DFT results

Within SG4, Ta2Nb7 (space group C2/m) (at 2 GPa) is found to have a mean atomic volume of 17.4 Å³ per atom.

GaScB2O6 (space group R-3, no. 148) was studied in PET-OMat-S (machine-learned potential), where its mean atomic volume equals 9.6 Å³ per atom.

MnNaO2 (space group P2/c, no. 13) (-1.5% axial strain in the [001] direction) was studied in PBEsol, where its mean atomic volume equals 10.5 Å³ per atom. In the lab, unstrained MnNaO2 (C2/m) shows a volume of 10.70 Å³/atom (diffraction).

C5H6N2O5 (space group P-1, no. 2) was studied in rVV10, where its mean atomic volume equals 9.1 Å³ per atom. In the lab, it shows a volume of 9.51 Å³/atom (298 K, diffraction).